We ran DD-RSH-CAM with spin-orbit coupling on ilmenite AgSbO3 (R-3) and found that its computed bandgap is 3.3 eV. As measured, AgSbO3 (R-3) has a band gap of 2.5 eV (ilmenite, ceramic, 300 K, spectroscopic ellipsometry).

We ran r²SCAN on La4Fe2As3O4 (I4/mmm) and found that its formation enthalpy is -2.4 eV per atom.

When CdMnCrO4 (C2/c) is calculated with r2SCAN+U, the calculated density is 5.77 g cm⁻³ and the energy relative to competing phases is 6 meV per atom.

When FeSc4Al3O12 (P-6m2) is calculated with r2SCAN+U, the formation enthalpy is -3.4 eV per atom.

When RhTl (P6_3/mmc) (without spin polarization) is calculated with r²SCAN, the formation enthalpy is 0.2 eV per atom.

We ran r2SCAN+rVV10 on La2O3Te (Cmm2) and found that its computed bandgap is 2.1 eV.

When Fe2MoO4 (Imm2) is calculated with r²SCAN, the magnetic moment per atom is 0.0 μB/atom. When Fe2MoO4 (inverse spinel, Fd-3m) is measured, the saturation moment per atom is 0.0257 μB (0 K).

We ran r²SCAN on La5Re2N9 (I4/mmm) and found that its formation enthalpy is -1.2 eV per atom.

We ran r2SCAN+U on LiCo3O5 (Cmcm) and found that its maximum local magnetic moment is 2.86 Bohr magnetons, its J_s is 0.00 T and its energy of the lowest non-ferromagnetic order relative to the ferromagnetic state is -201 meV per magnetic atom.

When BaAu2O2 (I41/amd) is calculated with r2SCAN+rVV10, the calculated density is 10.02 g cm⁻³ and the cohesion energy is 4.39 eV per atom.

We ran G0W0 with the Bethe-Salpeter equation (from r2SCAN) on CaYAlO4 (I4mm) (remark: estimated for the indirect exciton, with the direct one at 6.21 eV) and found that its computed G0W0+BSE optical gap is 5.58 eV.

When K3Bi3O8 (Pm) is calculated with r2SCAN+D3, the formation enthalpy is -1.4 eV per atom.

When YCoB4 (Cmmm) is calculated with r²SCAN, the rigidity modulus is 174 GPa and the Young modulus is 401 GPa.

When Cs2YbCdF6 (Fm-3m) is calculated with r²SCAN, the atomic volume is 19 Å3/atom.

We ran HSE06+D3 on BiTeI (P6_3mc) and found that its formation enthalpy is -0.4 eV per atom. In the lab, BiTeI (P3m1) shows a formation enthalpy of -82.58 kJ/mol (298 K, EMF data of Aliev and Babanly 2008).

When AgNCl (Fddd) is calculated with r2SCAN+rVV10, the min ω_opt(Γ) is -23 cm^-1 and the maximum zone-center phonon frequency with LO-TO splitting is 2386 cm^-1.

When Cs3V2O5F4 (P-1) is calculated with HSE, the computed bandgap is 4.0 eV.

When CsNaCdTe2 (I-4m2) is calculated with r²SCAN, the formation enthalpy is -1.0 eV per atom.

We ran r²SCAN on KSb(BO3)2 (R-3) and found that its atomic volume is 13 Å3/atom. Experimentally, KSb(BO3)2 (Cc) has a volume of 12.15 Å³/atom (293 K, diffraction).

We ran r²SCAN on Ca2VReO6 (P21/c) and found that its atomic volume is 11 Å3/atom.

When Na3BeICl4 (P4/nmm) is calculated with GGA-PBE, the formation enthalpy is -1.6 eV per atom.

When Ba2AgAuSb2 (P-6m2) is calculated with GGA-PBE, the atomic volume is 32 Å3/atom.

When Tl5Tm2Bi3Te10 (C2/m) is calculated with DD-RSH-CAM (remark: 4f levels left out), the offset of the lowest direct gap above the band gap calculated with DD-RSH-CAM is 0.02 eV.

We ran r2SCAN+U on RbCuFeF7 (Pc) and found that its maximum local magnetic moment is 4.02 Bohr magnetons, its J_s is 0.00 T and its energy of the lowest non-ferromagnetic order relative to the ferromagnetic state is -131 meV per magnetic atom.